DFT results

Calculations on rhombohedral ordered In$_{0.5}$Ga$_{0.5}$AlO$_3$ (R3, no. 146) (-1.5% (0001) biaxial strain) with DFT-PBEsol yield a lattice parameter along the a axis of 4.933 Å, a lattice constant c of 13.71 Å, a theoretical density of 5.769 g/cm³, a mean nearest-neighbour distance of 1.896 Å, a d$_{min}$(O–first shell) of 1.852 Å and a distance from O to its farthest first-shell neighbor of 2.123 Å.
With DFT-r2SCAN, we obtain for PdNiGe$_{2}$ (Pmn2$_{1}$, no. 31) ((001) in-plane biaxial strain of +2.25%) a lattice parameter along the a axis of 3.602 Å, a unit-cell edge length b of 5.677 Å, a lattice constant c of 5.903 Å, a theoretical density of 8.539 g/cm³, a mean nearest-neighbour distance of 2.422 Å and a d$_{min}$(Pd–first shell) of 2.415 Å.
Calculations on InGa$_{3}$TeSe$_{3}$ (P3m1, no. 156) ((0001) in-plane biaxial strain of -0.75%) with PBE+D3(BJ) yield a lattice parameter along the a axis of 3.883 Å, a lattice constant c of 16.40 Å, a theoretical density of 5.338 g/cm³, a mean nearest-neighbour distance of 2.538 Å, a d$_{min}$(Te–first shell) of 2.627 Å and a distance from Te to its farthest first-shell neighbor of 2.627 Å.
With DFT-PBE, we obtain for BaNiO3-type BaZrSe$_{3}$ a lattice parameter along the a axis of 7.217 Å, a lattice constant c of 6.424 Å, a theoretical density of 5.335 g/cm³ and a mean nearest-neighbour distance of 2.878 Å.
With DFT-PBE, we obtain for α-quartz GeO$_{2}$ a lattice parameter along the a axis of 5.090 Å, a lattice constant c of 5.767 Å, a theoretical density of 4.028 g/cm³, a mean nearest-neighbour distance of 1.767 Å, a d$_{min}$(O–first shell) of 1.767 Å and a distance from O to its farthest first-shell neighbor of 1.772 Å. Experimentally, it has a = 4.972, c = 5.684 Å (trigonal, C8 type) and a density of 4.228 g/cm³ (hexagonal, α-quartz type).
Calculations on Sn2GeSiO8 (Cmm2) with DFT-PBE yield a lattice parameter along the a axis of 6.486 Å, a unit-cell edge length b of 6.502 Å, a lattice constant c of 6.068 Å, a theoretical density of 6.050 g/cm³ and a mean nearest-neighbour distance of 1.891 Å.
With DFT-r2SCAN, we obtain for ThTi$_{2}$O$_{6}$ (C2/c, no. 15) (+1% strain applied along the [010] axis) a lattice parameter along the a axis of 10.80 Å, a unit-cell edge length b of 8.680 Å, a lattice constant c of 5.180 Å, a theoretical density of 6.406 g/cm³, a mean nearest-neighbour distance of 1.960 Å and a d$_{min}$(Ti–first shell) of 1.865 Å. Experiment gives ThTi2O6 (C2/c) a = 10.799, b = 8.57, c = 5.192 Å (single crystal, single-crystal XRD, on the paper's own axes). Experiment gives unstrained ThTi2O6 (α, C2/c) a density of 6.462 g/cm³ (synthetic, flux method, X-ray diffraction).
Calculations on WZ InAs with DFT-PBE yield a lattice parameter along the a axis of 4.367 Å, a lattice constant c of 7.175 Å, a theoretical density of 5.317 g/cm³ and a mean nearest-neighbour distance of 2.678 Å. In experiments on InAs (P63mc), a = 4.274 Å (wurtzite). In experiments on InAs (cubic, F-43m), the density is 5.667 g/cm³ (300 K).
With DFT-PBE, we obtain for HfSnO$_{4}$ (Pmn2$_{1}$, no. 31) a lattice parameter along the a axis of 3.230 Å, a unit-cell edge length b of 9.696 Å, a lattice constant c of 4.852 Å, a theoretical density of 7.895 g/cm³ and a mean nearest-neighbour distance of 2.092 Å.
Calculations on Ag$_{3}$CuNi$_{2}$Sn$_{2}$ (Pm, no. 6) ((001) in-plane biaxial strain of +2%) with DFT-PBEsol yield a lattice parameter along the a axis of 6.799 Å, a unit-cell edge length b of 4.341 Å, a lattice constant c of 8.518 Å, a theoretical density of 9.801 g/cm³, a mean nearest-neighbour distance of 2.634 Å and a d$_{min}$(Ni–first shell) of 2.539 Å.
With PBE+U, we obtain for Li$_{2}$VOF$_{3}$ (P4$_{1}$, no. 76) a lattice parameter along the a axis of 5.981 Å and a lattice constant c of 8.552 Å.
Calculations on γ-GaSe (R3m, no. 160) with PBE+D3(BJ) yield a lattice parameter along the a axis of 3.773 Å, a lattice constant c of 23.77 Å, a theoretical density of 5.056 g/cm³, a mean nearest-neighbour distance of 2.460 Å, a d$_{min}$(Ga–first shell) of 2.444 Å and a distance from Ga to its farthest first-shell neighbor of 2.477 Å. When GaSe (R3m) is measured, a = 3.74, c = 23.86 Å (hexagonal, c = 23.86 polytype). When GaSe (hexagonal, layered) is measured, the density is 5.03 g/cm³.